Simulation summary

## Pd3Nb2Se8 (palladium niobium selenide) (Pbam), at 3 gigapascals
HSE06@PBE results
calculated smallest direct gap: 0.910 eV

## HgSrN (P42/mmc)
TPSS results
density of states within about 0.2 eV of the Fermi level: 0.308 states/eV per atom

## Cu-Ir-Ga compound Cu2IrGa (Fm-3m), at 20 gigapascals
DFT-LDA results
density of states within about 0.2 eV of the Fermi level: 0.412 states/eV per atom
mean Fermi velocity: 7.264 10⁵ m/s

## zinc-blende BP (F-43m)
DFT-LDA results
remark: without LO-TO splitting
highest zone-center phonon frequency: 827 cm-1
experiment: highest zone-centre phonon = 794 cm⁻¹ (zinc blende, 300 K, Raman scattering)